DFT results

| compound | space group | system | theory | result | measured |
|---|---|---|---|---|---|
| tetragonal HgSe4SnTl2 | I-42m, No. 121 | - | DFT-r2SCAN | V/N 29 Å³ per atom | - |
| triclinic Li3O10V7 | P1, No. 1 | - | r²SCAN+U | calculated E_g 0.5 eV | - |
| triclinic Cu2FeO4V | P-1, No. 2 | - | r²SCAN+U | enthalpy of formation -1.5 eV/atom | - |
| monoclinic KLiO5Si2 | P21, No. 4 | - | r²SCAN+rVV10 | calculated minimum direct band gap 5.64 eV | - |
| monoclinic AsGe3RbS5 | Cc, No. 9 | - | r²SCAN+rVV10 | V/N 25 Å³ per atom | - |
| rhombohedral HfMnTe3 | R-3, No. 148 | - | r²SCAN+rVV10 | calculated minimum direct band gap 0.75 eV | - |
| KCaCl3 | R-3 | - | PBEsol, harmonic | minimum PBEsol ω_opt at Γ (< 0 if imaginary) 64 cm-1; highest Γ-point phonon frequency without LO-TO splitting (PBEsol) 249 cm-1; lowest cell-doubling zone-boundary phonon frequency from PBEsol (imaginary frequencies given as negative) 22 cm-1; PBEsol minimum phonon frequency ω_min (negative if imaginary, otherwise set to 0) 0 cm-1; highest phonon frequency calculated with PBEsol 294 cm-1; average phonon frequency (PBEsol) 138 cm-1 | - |
| tetragonal F12Rb3Si2Tl | P-4m2, No. 115 | - | DFT-PBE | magnetic moment 0.0 μB/atom | - |
| Ni7O8 | C2/m | - | r²SCAN+U | enthalpy of formation -1.1 eV/atom | - |
| monoclinic Cl14Pd5 | C2/m, No. 12 | - | DFT-HSE06 | calculated minimum direct band gap 0.91 eV | - |
| trigonal Ge5I10Sn2Te2 | P-3m1, No. 164 | gap: HSE06, wavelength: 589, thickness: 500 | r²SCAN+rVV10 with independent particles and HSE06's gap | electronic contribution to the relative permittivity at the independent-particle level 10.15 | - |
| tetragonal Fe2LiP2 | P4mm, No. 99 | - | DFT-r2SCAN | D_calc 3.53 g/cc; energy relative to the most stable decomposition products 155 meV atom⁻¹; cohesive energy 3.92 eV/atom; DOS at the Fermi level 0.39 per eV per atom | - |
| orthorhombic BCuTi | Pnma, No. 62 | - | DFT-r2SCAN | bulk modulus 205 GPa | - |
| LaHCl2 | P63/mmc | - | DFT-HSE06 | enthalpy of formation -2.0 eV/atom | - |
| rhombohedral GaLi3 | R-3m, No. 166 | - | DFT-PBE | D_calc 2.34 g/cc; energy relative to the most stable decomposition products 4 meV atom⁻¹; cohesive energy 2.09 eV/atom; DOS at the Fermi level 0.25 per eV per atom | - |
| hexagonal Cu4KS3 | P63/mmc, No. 194 | - | DFT-r2SCAN | V/N 17 Å³ per atom | - |
| trigonal AlILa | P-3m1, No. 164 | - | r²SCAN+rVV10 | D_calc 4.84 g/cc; energy relative to the most stable decomposition products -16 meV atom⁻¹; cohesive energy 4.28 eV/atom; DOS at the Fermi level 0.39 per eV per atom | - |
| zircon-type hafnium silicate | - | - | DD-r²SCANH with spin-orbit coupling | offset of the lowest direct gap above the band gap computed with DD-r²SCANH 0.39 eV | - |
| cubic GeHf3O8 | P-43m, No. 215 | - | DFT-HSE06 | calculated minimum direct band gap 6.14 eV; calculated band gap including spin-orbit coupling 6.11 eV; D_calc 9.58 g/cc; energy relative to the most stable decomposition products 16 meV atom⁻¹ | - |
| orthorhombic cobalt phosphoselenide | Pmn21, No. 31 | - | r²SCAN+rVV10 | enthalpy of formation -0.5 eV/atom | - |
| tetragonal K2PaTe4Tl | I-42m, No. 121 | - | r²SCAN+rVV10 | calculated minimum direct band gap 0.75 eV | - |
| KSr2Bi6 | Cmcm | - | DFT-r2SCAN | magnetic moment 0.0 μB/atom | - |
| orthorhombic BaFe2Se3 | Amm2, No. 38 | - | r²SCAN linear response | magnon bandwidth from linear-response theory 310 meV; linear-response Curie–Weiss temperature Θ_CW 186 K; spin-wave speed c from linear-response exchange parameters 42.9 km/s; mean-field Néel temperature T_N from linear-response theory 1345 K | BaFe2Se3 (Pnma): highest magnon energy = 198 meV (the centre of the highest band, at 5 K, by inelastic neutron scattering, on a powder) |
| hexagonal Ba3O9UY2 | P63/mmc, No. 194 | - | DFT-r2SCAN | magnetic moment 0.0 μB/atom | - |
| orthorhombic As2InK2Na | Ibam, No. 72 | - | DFT-PBEsol | proportion of the positive thermal expansion contribution cancelled by negative-Grüneisen phonons at 300 K in PBEsol 0.0 % | - |
| monoclinic GaPd2Si | P21, No. 4 | - | DFT-r2SCAN | enthalpy of formation -0.5 eV/atom | - |
| hexagonal CNTa3 | P63mc, No. 186 | - | r²SCAN+rVV10 | magnetic moment 0.0 μB/atom | - |
| tetragonal F6K2MgNi | P4/mmm, No. 123 | - | r²SCAN+rVV10 | maximum on-site magnetic moment 1.68 μ_B; magnetisation μ_0M 0.00 T; FM stabilisation energy against the most favourable competing order -100 meV per magnetic atom | - |
| MgV2Se4 | I41/amd | - | DFT-r2SCAN | exchange splitting of the conduction band minimum 0.81 eV | - |
| rhombohedral lithium bismuthide | R-3m, No. 166 | - | DFT-r2SCAN | D_calc 4.91 g/cc; energy relative to the most stable decomposition products 68 meV atom⁻¹; cohesive energy 2.32 eV/atom | Li3Bi (Fm-3m): density = 5.03 g/cm³ (X-ray density) |
| cubic Ba3O6U | Fm-3m, No. 225 | - | DFT-r2SCAN | D_calc 6.45 g/cc; energy relative to the most stable decomposition products 147 meV atom⁻¹; cohesive energy 6.01 eV/atom | - |
| tetragonal Fe13Pr6Sb | I4/mcm, No. 140 | - | DFT-r2SCAN | enthalpy of formation -0.1 eV/atom | - |